Simulation summary

strontium germanate (R32), at 10 GPa by rigid-ion Morse (force field) (remark: without LO-TO splitting) -> highest-frequency Γ mode without LO–TO splitting 917 cm^-1
Ge13C3 (Cm) by PET-OMat-S (machine-learned potential) (remark: without LO-TO splitting) -> highest-frequency Γ mode without LO–TO splitting 610 cm^-1
RuTe2 (Pa-3) by r²SCAN (remark: without LO-TO splitting) -> highest-frequency Γ mode without LO–TO splitting 229 cm^-1; vs observed: highest zone-centre phonon 247 cm⁻¹ (single crystal, 80 K, far-infrared reflectance peak)
Ni4SeTe3 (P4mm) by DFT-LDA (remark: without LO-TO splitting) -> highest-frequency Γ mode without LO–TO splitting 265 cm^-1